Compound & Symmetry & Theory & Remark & Result & measured \\
\hline
orthorhombic BiSn2S2Br3 & Cmcm & r2SCAN+rVV10 & - & density 5.62 g/cm³; energy above competing phases 44 meV/atom; cohesive energy 3.15 eV/atom & - \\
trigonal Tl2SbAsO6 & P-31c & r²SCAN & - & density 6.64 g/cm³; energy above competing phases 14 meV/atom; cohesive energy 3.97 eV/atom & - \\
monoclinic FeNbBr6 & C2/m & r2SCAN+U & the magnetic order is undecided & largest atomic moment 3.66 μB; magnetisation 0.23 T; lead of parallel spins over the best other order 0.2 meV per magnetic atom & - \\
tetragonal BaCu2S2 & I4/mmm & AFQMC on cohesion (against r2SCAN+rVV10) & - & correction by AFQMC to the cohesive energy -0.26 eV per atom & - \\
IrPS & P213 & r2SCAN+rVV10 & - & mass that the first step takes up as O2 15.7 % & - \\
hexagonal SrMnO3 & P6_3/mmc & r²SCAN & - & volume 11.6 Å³ per atom & volume 11.64 Å³/atom (diffraction) \\
monoclinic ZrV2S4 & C2/m & r2SCAN+D4 & - & mean voltage with Li down to 0.05 V 0.93 V; capacity for Li down to 0.05 V 667 mAh/g; change of volume with Li down to 0.05 V 79 % & - \\
CuMgGeO4 & Imma & r²SCAN & - & volume 10.2 Å³ per atom & - \\